Ni(OH)2 in P-3m1 was studied in DFT (PBE), where its largest atom-resolved magnetic moment equals 1.57 Bohr magnetons, its volume magnetization μ0M equals 0.00 T and its E(lowest non-FM order) − E(FM) equals -14 meV per magnetic atom. Experimentally, Ni(OH)2 (P-3m1) has an ordered moment of 2 μB (beta, brucite type, powder, for Ni, neutron diffraction).
La3AlC in Pm-3m was studied in DFT (PBE), where its heat of formation equals -0.18 eV/atom.